First-principles data

Task: estimate the EAM (force field) result for orthorhombic Mo1 Ni3 [Pmmn] ((010)-plane biaxial strain: -2.4%) (remark: doubtful: it relaxed to a cell whose proportions differ from the given one's by over 8%).
Answer: average volume per atom 12 A^3/atom
When unstrained Mo1 Ni3 (Pmmn) is measured, the volume is 11.90 Å³/atom (diffraction).

Task: estimate the DFT (r2SCAN) result for trigonal Cd3 Se5 Te1 Zn3 [P3m1] ((0001)-plane biaxial strain: -0.8%).
Answer: average volume per atom 26 A^3/atom

Task: estimate the PET-OMat-S (machine-learned potential) result for rhombohedral O6 Sc1 Y3 [R-3] (at a pressure of 16 GPa).
Answer: average volume per atom 13 A^3/atom

Task: estimate the DFT (r2SCAN) result for cubic Cr3 Os1 [Pm-3n].
Answer: average volume per atom 12 A^3/atom
Experiment gives it a volume of 12.85 Å³/atom (diffraction).